Computed values

Crystal, Symmetry, Case, Method, Remark, Result, lab value
Nb₅Fe, "P4/mmm, #123", biaxially strained by +1.6% in the (001) plane, r2SCAN+rVV10, -, "average DOS within approximately ±0.2 eV of the Fermi level 1.056 states/eV per atom; spin polarization around the Fermi energy 6.65 %; highest spin magnetic moment among all atomic sites 2.218 μ_B; strain energy 6.243 meV per atom; average in-plane normal stress (+ tensile, − compressive) 3.705 GPa", -
Al₅As₄Sb, "I-4m2, #119", [001] axis strained uniaxially by +0.5%, GFN1-xTB (tight binding), -, volume per atom 22.4 Å³ per atom, -
GaAl₄P₅, "I-4, #82", biaxially strained by +0.5% in the (110) plane, r²SCAN, -, "strain energy 0.533 meV per atom; average in-plane normal stress (+ tensile, − compressive) 0.830 GPa", -
InGa3N2As2, P3m1, -, PET-MAD-S 1.6 (machine-learned potential), -, formation enthalpy -0.09 eV atom⁻¹, -
LuAgO, "P4/nmm, #129", -, SOGGA, -, volume per atom 16.8 Å³ per atom, -
BaSi₂, "P4₃32, #212", [001] axis strained uniaxially by +1.5%, SevenNet-l3i5 (machine-learned potential), -, volume per atom 25.9 Å³ per atom, unstrained BaSi2 (P-3m1): volume = 25.20 Å³/atom (diffraction)
Mg₂BN₂I, "C2/c, #15", -, PBEsol+SOC, -, Voigt–Reuss–Hill shear modulus 33.16 GPa; VRH Young's modulus 85.77 GPa; νH 0.293; aggregate compressional wave velocity VP 5.574 km s⁻¹; polycrystalline shear wave velocity 3.015 km s⁻¹, -
Ba₂LaRuO₆, "P-1, #2", pressurized to 16 GPa, HSE, "not the ground state; doubtful: the cells may differ in a second way, such as a distortion that only some of them made, so their differences needn't come from the stated change", a-axis lattice constant 5.851 Å; unit cell dimension b 5.852 Å; unit cell dimension c 5.795 Å; maximum first-shell O–neighbour separation r_max 1.913 Å, -